1. CsRbCl2 (P4/mmm): r2SCAN+rVV10 mass per unit volume 3.78 g cm⁻³, formation energy with respect to competing phases 6 meV per atom, energy of cohesion 3.36 eV/atom
2. Ir2GeSi (P2_1/c): DFT (PBEsol) net magnetic moment μ 0.0 Bohr magnetons per atom
3. Tl2Te3 (C2/c): HSE06 hybrid DFT calculated direct band gap 1.10 eV; vs measured: band gap = 0.7 eV (single crystal, conductivity and Hall effect)
4. NaIn2C4 (Pmma): a learned potential, on a structure that the potential relaxed and DFT didn't V_MLIP (MLIP-relaxed geometry, not DFT-relaxed) 17.82 Å3/atom, MLIP formation energy (MLIP-relaxed structure, no DFT relaxation) 0.005 eV/atom, MLIP energy above competing phases (MLIP-relaxed structure, no DFT relaxation) 71 meV per atom
5. Sc2Ta4O2Se11 (P-3m1): r2SCAN+rVV10 (remark: the magnetic order is undecided) largest atom-resolved magnetic moment 0.40 μ_B, spontaneous magnetization 0.05 T, absolute value of the spin polarization at E_F 30 %
6. In2MoS2 (P3m1): DFT (PBEsol) volume per atom 21 Å3/atom
7. Bi2GaSe4Cl (C2/m): HSE06 hybrid DFT calculated VBM–CBM gap 1.7 eV
8. AgP8I (P-1): HSE06 hybrid DFT calculated direct band gap 1.41 eV, calculated electronic band gap E_g with SOC included 1.39 eV
9. WC-type OsB: r2SCAN meta-GGA mass per unit volume 16.18 g cm⁻³, energy of cohesion 7.42 eV/atom, N(E_F) 0.24 per eV per atom
10. LuOsB2 (Pnma): r2SCAN, from the Fermi surface mean plasma frequency 1.91 eV
11. Sc2RuSi2 (C2/m): r2SCAN+rVV10 mass per unit volume 4.82 g cm⁻³, formation energy with respect to competing phases 6 meV per atom, energy of cohesion 5.89 eV/atom, N(E_F) 0.56 per eV per atom
12. Ba5Ca3Nb9O27 (R3), wavelength: 633, thickness: 10: r2SCAN meta-GGA lowest principal plasma energy 3.67 eV, ω_p,mid/ω_p,max (principal values) 1, spectral width of the hyperbolic region 0.00 eV, imaginary part of the interband dielectric function averaged over 800–2500 nm 1.3
13. YRh2 (Fd-3m): r2SCAN meta-GGA mass per unit volume 9.28 g cm⁻³, formation energy with respect to competing phases -84 meV per atom, energy of cohesion 5.77 eV/atom, N(E_F) 0.48 per eV per atom
14. BiNbO4 (Pnna): r2SCAN meta-GGA net magnetic moment μ 0.0 Bohr magnetons per atom
15. Be4SbI5 (Pmm2): HSE06 hybrid DFT calculated VBM–CBM gap 2.3 eV
16. NaIrS2 (P-3m1): HSE06 hybrid DFT calculated VBM–CBM gap 2.2 eV